Calculated properties

TiSiC2 [P3m1, no. 156], indium on the titanium site (In(Ti)) (site 3 of 3), 1 in 9 / r²SCAN / lattice parameter a: 3.197 Å / lattice parameter c: 16.09 Å / average distance from the dopant site to its 4 nearest neighbors: 2.200 Å / change in cell volume per atom: 1.317 %
YCuAs2 [P4/nmm] / r²SCAN / lattice parameter a: 3.882 Å / lattice parameter c: 9.942 Å; vs observed: a = 3.888, c = 9.881 Å (293 K, diffraction)
alpha-cristobalite silica, (001) facet, 7.1 Å film / TPSS / calculated energy band gap: 3.95 eV; vs observed: bulk SiO2 (phase not stated): band gap 9.0 eV (indirect)
ordered Na0.5Li1.5S [Fd-3m, no. 227], neutral fluorine interstitial defect (F(i)), 24-atom cell, from the pure elements / optB88-vdW (remark: doubtful: it includes the strain energy of another functional's geometry) / defect formation enthalpy ΔH_f: -2.44 eV
MgZn2O3 (magnesium zinc oxide) [P6_3mc, no. 186], neutral zinc vacancy (V(Zn)) (site 1 of 2), 48-atom cell, from the pure elements / BLYP (remark: doubtful: it includes the strain energy of another functional's geometry) / defect formation enthalpy ΔH_f: 5.81 eV
calcite-type gallium borate, neutral oxygen vacancy (V(O)), 40-atom cell, from the pure elements / PW91 (remark: doubtful: it includes the strain energy of another functional's geometry) / defect formation enthalpy ΔH_f: 5.73 eV
copper chromium disulfide [R3m, no. 160] / r²SCAN / lattice parameter a: 3.511 Å / lattice parameter c: 18.34 Å; vs observed: a = 3.481, c = 18.697 Å (300 K, diffraction)
orthorhombic tungsten diphosphide / SevenNet-l3i5 (machine-learned potential) / volume per atom: 14.9 Å³/atom; vs observed: volume 14.64 Å³/atom (diffraction)
ordered ZrGe0.5Si1.5N4 [Pm, no. 6] / PW91 / formation enthalpy: -1.03 eV per atom
PbSn4Se5 (lead tin selenide) [I4/mmm, no. 139], (110) facet, 12.0 Å film / GGA-PBEsol / average nearest-neighbor distance: 2.802 Å / geometric slab thickness excluding atomic radii: 9.059 Å / smallest interatomic separation: 2.775 Å
ordered Mg0.5Zn0.5O [P3m1, no. 156], (11-20) facet, 9.8 Å film / GGA-PBE (remark: doubtful: it includes the strain energy of another functional's geometry) / specific surface energy: 1.32 J m-2
beta-silicon nitride [P6_3/m, no. 176], (0001) facet, 5.9 Å film / GGA-PBE / specific surface energy: 2.58 J m-2; vs observed: Si3N4 (phase not stated): mean surface energy 1.8 J/m² (clean powder surface)